DFT results

formula & symmetry & system & functional & remark & result & expt. \\
\hline
MgAg6Cl8 & Fm-3m & - & GGA-PBEsol & - & lowest optical phonon at the zone centre (negative if imaginary) 32.04 cm⁻¹ & - \\
InGaTe2 & I222 & -1.5% (001) biaxial strain & PET-MAD-S 1.6 (machine-learned potential) & - & lowest optical phonon at the zone centre (negative if imaginary) -46.30 cm⁻¹ & - \\
In2SeS & P-3m1 & - & PBE+D3 & - & lowest optical phonon at the zone centre (negative if imaginary) 19.76 cm⁻¹ & - \\
BaCu2PAs & P4mm & - & PET-OMAD-S (machine-learned potential) & - & lowest optical phonon at the zone centre (negative if imaginary) 28.48 cm⁻¹ & - \\
YAlO3 & Cm & - & GGA-PBE & - & lowest optical phonon at the zone centre (negative if imaginary) -112.5 cm⁻¹; mean electronic relative permittivity 3.797; long-wavelength refractive index (mean over directions) 1.949 & YAlO3 (Pnma): refractive index 1.938 (at 589 nm); YAlO3 (orthorhombic distorted perovskite (Pbnm), Pnma): electronic permittivity 3.625 (single crystal, along b, 300 K, spectroscopic ellipsometry) \\
wurtzite AlN & - & - & r2SCAN+D3(BJ)-ATM & - & lowest optical phonon at the zone centre (negative if imaginary) 249.4 cm⁻¹; mean electronic relative permittivity 4.190 & electronic permittivity 4.6 \\
grattarolaite (Fe3PO7) & R3m & - & GGA-PBEsol & not the ground state & lowest optical phonon at the zone centre (negative if imaginary) 49.98 cm⁻¹ & - \\
rutile SnO2 & P42/mnm & +0.75% uniaxial strain along [100] & PW91 & - & lowest optical phonon at the zone centre (negative if imaginary) 110.3 cm⁻¹ & - \\
BiPO4 & I41/amd & - & PET-OMAD-S (machine-learned potential) & - & lowest optical phonon at the zone centre (negative if imaginary) 81.60 cm⁻¹ & - \\
β-MoGe2 & I4/mmm & -1% (001) biaxial strain & PET-OMat-S (machine-learned potential) & - & lowest optical phonon at the zone centre (negative if imaginary) 181.2 cm⁻¹ & - \\
NaSnP & P63mc & +1% (10-10) biaxial strain & GGA-PBE & - & lowest optical phonon at the zone centre (negative if imaginary) 29.55 cm⁻¹ & - \\
PbZnTe2 & P63mc & - & rVV10 & - & lowest optical phonon at the zone centre (negative if imaginary) 17.30 cm⁻¹ & - \\
MoSSe & P-6m2 & +2% (0001) biaxial strain, out-of-plane dimension fixed & LDA & - & lowest optical phonon at the zone centre (negative if imaginary) 28.75 cm⁻¹ & - \\
PbSi2C3 & Imm2 & - & GGA-PBEsol & - & lowest optical phonon at the zone centre (negative if imaginary) 157.9 cm⁻¹ & - \\
GaAlN2 & P3m1 & under uniaxial strain of -1.5% in the [1-100] direction & GGA-PBEsol & - & lowest optical phonon at the zone centre (negative if imaginary) 177.9 cm⁻¹ & - \\
SnGe3 & P3m1 & - & GGA-PBEsol & - & lowest optical phonon at the zone centre (negative if imaginary) 35.55 cm⁻¹ & - \\
MoSe2 & - & atomically thin sheet & SevenNet-0+D3(BJ) (machine-learned potential) & - & lowest optical phonon at the zone centre (negative if imaginary) 125.8 cm⁻¹ & - \\
GeSe & - & atomically thin sheet & GGA-PBEsol & - & lowest optical phonon at the zone centre (negative if imaginary) 73.33 cm⁻¹ & - \\
SnBiSbSe4 & R3m & - & LDA & - & lowest optical phonon at the zone centre (negative if imaginary) 38.54 cm⁻¹ & - \\
Fe2CoPt & Cmcm & - & EAM (force field) & - & lowest optical phonon at the zone centre (negative if imaginary) 78.79 cm⁻¹ & - \\
AsTaS4 & Cmmm & - & GGA-PBE & - & lowest optical phonon at the zone centre (negative if imaginary) -125.5 cm⁻¹ & - \\
Hf2TaC3 & I4/mmm & - & GGA-PBE & - & lowest optical phonon at the zone centre (negative if imaginary) 136.5 cm⁻¹ & - \\
BaGa2Si2O8 & P-3 & - & SevenNet-l3i5 (machine-learned potential) & - & lowest optical phonon at the zone centre (negative if imaginary) 75.04 cm⁻¹ & - \\
MoWS4 & P-6m2 & +0.5% (0001) biaxial strain & PET-OMat-S+D3(BJ) (machine-learned potential) & - & lowest optical phonon at the zone centre (negative if imaginary) 25.73 cm⁻¹ & - \\